Simulation summary

Within r²SCAN, triclinic Cs8Na2Pb2(N3)S6 (#2) is found to have a ρ of 3.92 g/cc and a cohesive energy of 3.12 eV per atom.
Within r2SCAN+U, BiFe2SbO8 (Imm2) is found to have an enthalpy of formation of -1.48 eV per atom.
As measured, InN (Fm-3m) has a bulk modulus of 170 GPa. Within r²SCAN, rock-salt InN (Fm-3m) is found to have a bulk modulus B_0 of 186 GPa.
Within r2SCAN+DMFT at 600 K with a fixed double counting, NiPd2Cu (I4/mmm) (double counting: fixed, bands: r2scan, kelvin: 600) is found to have a share of the density of states projected onto magnetic ions at the poorer gap edge in dynamical mean-field theory (0 if there is no gap or a wide band sets it) of 0.00 %.
Within r2SCAN+rVV10, Ag2ScSbO5 (C2) is found to have a ρ of 5.73 g/cc, an energy above the convex hull of competing phases of 89 meV atom⁻¹ and a cohesive energy of 4.78 eV per atom.
monoclinic NiTi2S4 (#12) was studied in r²SCAN, where its ρ equals 4.12 g/cc, its energy above the convex hull of competing phases equals 8 meV atom⁻¹, its cohesive energy equals 5.03 eV per atom and its DOS at E_F equals 0.32 per eV per atom.
monoclinic Bi2PoTe2 (#11) was studied in r2SCAN+rVV10, where its bulk modulus B_0 equals 31 GPa.
orthorhombic ZrNi3 (#59) was studied in r²SCAN, where its enthalpy of formation equals -0.39 eV per atom.
The (001) facet of monoclinic NaAgSn2F10·2H2O (#12) was studied in r²SCAN, where its surface energy γ equals 0.18 J m⁻².
orthorhombic Cu2Hg2SnSe5 (#18) was studied in r2SCAN+rVV10, where its enthalpy of formation equals -0.30 eV per atom.
Within r²SCAN, BaZrWN4 (C2/c) is found to have a cell volume per atom of 16.5 Å^3/atom.
orthorhombic LiTa2NbO8 (#65) was studied in r²SCAN, where its ρ equals 6.52 g/cc, its cohesive energy equals 6.63 eV per atom and its DOS at E_F equals 0.219 per eV per atom.